According to GLLB-SC, NaNCO (No. 160) (at 4 gigapascals) has a theoretical band gap of 8.14 eV.

According to DFT (PBEsol), CsCl-type MgLa (+2% axial strain along [001] at fixed cross-section) has a N(E) within ~0.2 eV of EF of 1.015 states/eV per atom, an average Fermi velocity of 3.595 10⁵ m/s, a ħω_p (directional average) of 3.715 eV, an unscreened plasma energy in the basal plane of 3.687 eV, a c-axis Drude plasma frequency of 3.769 eV and a ρ0λ averaged over transport directions of 14.70 10⁻¹⁶ Ω m².

According to PET-OMat-S (machine-learned potential), TiTaRu2 (No. 123) (remark: without LO-TO splitting) has a highest phonon wavenumber at q = 0 (without LO–TO splitting) of 270 cm^-1.

At the DFT (PBEsol) level, K4BrCl3 (No. 221) shows an electron band mass of 0.42 mₑ.

According to GW (G0W0 from PBE), antifluorite Na2S (Fm-3m) (at 3 GPa) has a theoretical band gap of 4.60 eV.

At the DFT-LDA level, ZrTaC2 (No. 123) (superlattice with 1/1 periodicity) shows a N(E) within ~0.4 eV of EF of 0.281 states/eV per atom.

According to DFT (PBEsol), Li2AlGaTe4 (No. 82) has a static dielectric constant ε0 of 9.2.

At the r2SCAN meta-GGA level, zinc-blende CdTe (F-43m) shows a theoretical band gap of 1.17 eV. Experimentally, it has a band gap of 1.49 eV (zincblende, 298 K, direct).

At the DFT (PBEsol) level, TaNbMoC2 (No. 160) shows a bulk resistivity at room temperature of 23.4 uOhm cm.

According to rSCAN, B2PSb (P-4m2) (at 8 GPa) has a V/N of 13.8 Å^3/atom.

According to r2SCAN+D3(BJ), CaAl2Si2-type BaCd2As2 (P-3m1) has a theoretical band gap of 0.75 eV. As measured, BaCd2As2 (P-3m1) has a band gap of 0.4 eV (CaAl2Si2-type trigonal, ceramic, four-probe electrical resistivity versus temperature).

At the DFT (PBEsol) level, B2 AuZn (remark: without LO-TO splitting) shows a highest phonon wavenumber at q = 0 (without LO–TO splitting) of 146 cm^-1.

At the PET-OMAD-S (machine-learned potential) level, Cu3Au-type Ag3Au shows a Voigt–Reuss–Hill shear modulus of 41.59 GPa, a Young's modulus (Voigt–Reuss–Hill average) of 112.1 GPa, a maximum zone-centre phonon frequency ω_max of the modelled cell of 168.9 cm^-1, a mixing enthalpy (reference states: Au and Ag, both in space group Fm-3m) of -40.57 meV per atom, a Hill-averaged Poisson ratio of 0.348 and a polycrystalline longitudinal elastic wave velocity vl of 3.705 km/s.

According to DFT (PBEsol), RuO2 (P42/mnm) has a V/N of 10.3 Å^3/atom. Experimentally, it has a volume of 10.46 Å³/atom (diffraction).

According to r2SCAN meta-GGA, α-Ti (No. 194) has a bulk resistivity × MFP, c direction of 10.49 10⁻¹⁶ Ω m².

According to DFT (PBEsol), vacancy-ordered double perovskite Cs2SnCl6 (at 6 gigapascals) has a min. optical phonon freq. at Γ (imag. as negative) of 68.95 cm^-1, an orientation-averaged phonon thermal conductivity at 300 K of 1.687 W m⁻¹ K⁻¹ and an isotopically pure lattice thermal conductivity κ_pure at 300 K, averaged over x, y and z of 1.703 W m⁻¹ K⁻¹.

According to LDA (VWN), wurtzite BeS (No. 186) has a theoretical minimum direct band gap of 4.999 eV.

According to optB88-vdW, c-BP has an electron band mass of 0.32 mₑ. When it is measured, the electron mass is 0.67 m_e (zincblende, 300 K).

At the DFT (PBEsol) level, B2 ScRu shows a cell parameter a of 3.169 Å, a ρ_calc of 7.620 g cm⁻³ and an average nearest-neighbor distance ⟨dNN⟩ of 2.744 Å. Measurements on it find a = 3.203 Å (diffraction) and a density of 7.4 g/cm³ (B2).

At the DFT (PBE) level, Al2AsSb (No. 115) (biaxially strained by -1% in the (001) plane) (remark: without LO-TO splitting) shows a highest phonon wavenumber at q = 0 (without LO–TO splitting) of 358 cm^-1.

At the PET-OMat-S (machine-learned potential) level, Ti2RhCu (No. 99) (remark: without LO-TO splitting) shows a highest phonon wavenumber at q = 0 (without LO–TO splitting) of 289 cm^-1.

At the r2SCAN meta-GGA level, NiAg2Al (No. 216) shows a B0 of 135 GPa.

According to DFT (PBEsol), hcp Sc (P63/mmc) (at 2 GPa) has a V/N of 22.9 Å^3/atom. Experimentally, Sc (P63/mmc) at ambient pressure has a volume of 24.97 Å³/atom (diffraction).

At the DFT (PBEsol) level, TiTaC2 (No. 123) shows a Debye temperature derived from elastic moduli of 719.1 K.